First-principles data

GaIn3N4 in #38 by DFT-PBEsol → cell volume per atom 14.4 Å^3/atom
ZnMgO2 in #156, (0001) in-plane biaxial strain of +3% by rigid-ion Morse (force field) (remark: doubtful: it relaxed to a cell whose proportions differ from the given one's by over 8%) → cell volume per atom 10.6 Å^3/atom
B1 InN, (001) in-plane biaxial strain of -0.75% by DFT-PBE → cell volume per atom 13.1 Å^3/atom; vs experimental value: unstrained InN (P63mc): volume = 15.39 Å³/atom (diffraction)
C in R-3 by DFT (LDA) → cell volume per atom 5.5 Å^3/atom; vs experimental value: C (Fd-3m): volume = 5.67 Å³/atom (293 K, diffraction)
InGa2P2As in #44 by GFN1-xTB (tight binding) → cell volume per atom 23.6 Å^3/atom
In3AlP4 in #215 by PBE+D3 → cell volume per atom 24.8 Å^3/atom
VInP2Cl2 in #187 by vdW-DF-cx → cell volume per atom 21.7 Å^3/atom
RbAu4In6 in P-6m2 by DFT-PBEsol → cell volume per atom 23.0 Å^3/atom; vs experimental value: volume = 23.05 Å³/atom (293 K, diffraction)
Ga4As3Sb in #8, (001) in-plane biaxial strain of +1% by GFN1-xTB (tight binding) → cell volume per atom 25.6 Å^3/atom
NaKH2 in #123 by BLYP+D3(BJ) → cell volume per atom 17.0 Å^3/atom
AlGaIn2P2As2 in #6, Pm chemical order, 62% hetero-pairs by PET-OMat-S (machine-learned potential) → cell volume per atom 24.9 Å^3/atom
stannite Cu2MnSnS4 in I-42m, -1.5% uniaxial strain along [100] by MACE-MPA-0 (machine-learned potential) → cell volume per atom 20.5 Å^3/atom